Calculated properties

G0W0 with spin-orbit coupling predicts that ilmenite-type magnesium metagermanate (space group R-3, rhombohedral) has a theoretical bandgap of 7.1 eV. As measured, MgGeO3 (Pbca) has an optical gap of 5.68 eV (polycrystal, 295 K, diffuse reflectance).
r2SCAN+rVV10 gives the (321) surface of Ag1 Nb3 (space group Pm-3n, cubic) a specific surface energy of 2.5 J/m^2.
HSE06 gives Ca1 N3 Ta1 Zn1 (space group Cc, monoclinic) an ε<sub>∞</sub> of 5.23, a lowest Γ-point optical vibrational wavenumber of 118 cm⁻¹ and a frequency of the highest optical mode at the Γ point (LO–TO splitting included) of 887 cm⁻¹.
HSE06 gives Sc2Se3 (space group R-3c) a theoretical bandgap of 2.0 eV. Measurements on Sc2Se3 (Fddd) find a band gap of 2.13 eV.
r²SCAN gives the (211) surface of LiGaGe2N4 (space group I-42m) (remark: may be polar) a specific surface energy of 2.2 J/m^2.
r²SCAN predicts that C4 Ta1 Zr3 (space group Pm-3m, cubic) has a transport spin polarization (negative if minority spins dominate) of 0.00 %, a minimum directional plasma frequency of 5.03 eV, a maximum directional plasma frequency ω<sub>p</sub>,max of 5.03 eV, a ρ × λ of 15.4 10⁻¹⁶ Ω m², a ρλ figure of merit along the optimum axis of 15.4 10⁻¹⁶ Ω m² and a resistivity–mean free path product along the least favorable axis of 15.4 10⁻¹⁶ Ω m².
r²SCAN predicts that the (21-30) surface of B1 Re1 (space group P-6m2, hexagonal) has a specific surface energy of 3.6 J/m^2.
GW (G0W0 from r2SCAN) gives boron nitride (space group Imm2, orthorhombic) a theoretical bandgap of 4.0 eV. Experiment gives BN (hexagonal, P63/mmc) a band gap of 5.96 eV (quasi-direct).
r²SCAN predicts that CaPt3O6 (space group Cmmm) (temperature: 300) has a lattice thermal conductivity along [001] at room temperature obtained by solving the BTE with r2SCAN force constants of 50.31 W/m·K.
r2SCAN+rVV10 predicts that Bi1 La1 Te1 (space group P4/nmm, tetragonal) has an E<sub>f</sub> of -1.4 eV atom⁻¹.
Boltzmann equation in PET-MAD, on a structure that the potential relaxed and DFT didn't, with S's mass set to 79 gives Pt1 S1 Si1 (space group P2<sub>1</sub>3, cubic) (temperature: 300, mass of: S, mass: 79.0) an average κ<sub>L</sub> at room temperature (MLIP, BTE, one element's mass modified) of 27.86 W/m·K, a largest eigenvalue of the κ<sub>l</sub> tensor at room temperature (Peierls–Boltzmann equation, machine-learned force field, mass of one species rescaled) of 27.86 W/m·K, a phonon thermal conductivity κ<sub>ph</sub> in the lowest-κ direction at room temperature, from the Boltzmann equation with an ML potential and a modified mass for one element of 27.86 W/m·K, a lattice thermal conductivity anisotropy ratio κ<sub>max</sub>/κ<sub>min</sub> at room temperature (BTE, machine-learned potential, one element's mass changed) of 1.00, an average isotopically pure lattice thermal conductivity at room temperature (BTE, machine-learning potential, atomic mass of one element changed) of 28.63 W/m·K and an average phonon linewidth-to-frequency ratio at room temperature from the Boltzmann transport equation using a machine-learned potential with the mass of one element altered of 0.27 %.
r2SCAN, at 300 K with vibrations gives RuTe2 (space group Pa-3) a mean atomic volume at room temperature (r²SCAN, lattice vibrations included) of 22.45 Å³ per atom. In the lab, RuTe2 (Pa-3) shows a volume of 21.75 Å³/atom (diffraction).
PBEsol gives the (10-17) surface of Al3 Li1 (space group R-3m, rhombohedral) a work function φ of 3.7 eV.
r2SCAN+rVV10 gives CoSn3F3 (space group Im-3) a magnetic moment of 0.0 Bohr magnetons per atom.
r²SCAN predicts that Bi2PoO2 (space group I4/mmm) has a K<sub>0</sub> of 75 GPa.
r²SCAN predicts that Ni1 O4 Sm1 Sr1 (space group I4mm, tetragonal) has a cell volume per atom of 12 Å³ per atom.
r²SCAN predicts that B3 Be1 Ti2 (space group P6/mmm, hexagonal) has an E<sub>f</sub> of -0.9 eV atom⁻¹.
linear response in r2SCAN gives nickel carbide (space group R-3c, rhombohedral) an electron-phonon coupling constant of 0.36.
PBE0 gives hafnia (space group I4/m, tetragonal) an ε<sub>∞</sub> of 3.08, a lowest Γ-point optical vibrational wavenumber of 12 cm⁻¹ and a frequency of the highest optical mode at the Γ point (LO–TO splitting included) of 815 cm⁻¹. Experimentally, HfO2 (phase not stated) has an electronic permittivity of 4 (refractive index squared).
r²SCAN gives In1 O3 Rh1 (space group R-3, rhombohedral) a modulus of rigidity of 71 GPa and a Young's modulus of 189 GPa.
r²SCAN predicts that In1 Ir1 Sr4 (space group C2/c, monoclinic) has an E<sub>f</sub> of -0.3 eV atom⁻¹.
r2SCAN's bands fitted to HSE06's (with spin-orbit coupling) predicts that Cd1 Cu1 Sc1 Te4 Tl2 (space group C2/m, monoclinic) has a HSE06+SOC band gap of the bands used of 0.97 eV.
r2SCAN+rVV10 gives Br6 H4 Si4 Zn3 (space group P-3m1, trigonal) a modulus of rigidity of 14 GPa and a Young's modulus of 36 GPa.
r2SCAN+rVV10 predicts that the (110) surface of As1 Hg1 Na1 S4 (space group I-4, tetragonal) (remark: perhaps lowered by a distortion) has a specific surface energy of 0.4 J/m^2.
r2SCAN+rVV10 predicts that V2Mo2O11 (space group Imm2) has a cell volume per atom of 12 Å³ per atom.
r2SCAN+rVV10 predicts that Ag1 Ga2 Li1 Te4 (space group I-42m, tetragonal) has a theoretical bandgap of 0.7 eV.
r2SCAN+D4 gives ScNb2N2 (space group R-3m) a magnetic moment of 0.0 Bohr magnetons per atom.
r2SCAN+rVV10 gives Zn4Al12GeN2O27 (space group P-1) a magnetic moment of 0.0 Bohr magnetons per atom.
HSE06 gives Au2 Co1 Fe1 O4 (space group P2/m, monoclinic) (temperature: 300) (remark: without scattering by spins) a lattice thermal conductivity (LTC) along the highest-LTC direction, HSE06-BTE, 300 K of 29.75 W/m·K, an orientation-averaged phonon thermal conductivity at room temperature excluding phonon-isotope scattering (BTE with the HSE06 hybrid functional) of 24.59 W/m·K, a 300 K lattice thermal conductivity (LTC) along a from the Peierls–Boltzmann equation using HSE06 of 18.49 W/m·K, a phononic thermal conductivity κ<sub>ph</sub> parallel to the crystallographic b axis at room temperature from the BTE at the HSE06 level of 25.39 W/m·K and a c-axis lattice thermal conductivity at room temperature from the Boltzmann transport equation with HSE06 of 28.76 W/m·K.
Boltzmann equation in r2SCAN+U gives B2 Ni1 O6 Sn1 (space group R-3, rhombohedral) (temperature: 300) (remark: without scattering by spins) a directionally averaged κ<sub>L</sub> at room temperature (BTE, r2SCAN+U) of 17.05 W/m·K, a lattice thermal conductivity along the least conductive direction at room temperature (r2SCAN+U) of 14.6 W/m·K and a κ<sub>L</sub>,max/κ<sub>L</sub>,min at room temperature from the r²SCAN+U phonon BTE of 1.25.
r2SCAN+rVV10 gives Ge1 Mo2 O6 (space group P4<sub>2</sub>/mnm, tetragonal) a magnetic moment of 0.0 Bohr magnetons per atom.
anisotropic Eliashberg theory in r2SCAN gives α-Ti (space group P63/mmc) a r2SCAN superconducting critical temperature from the anisotropic Eliashberg equations with any spin–orbit coupling (SOC) correction applied of 2.4 K.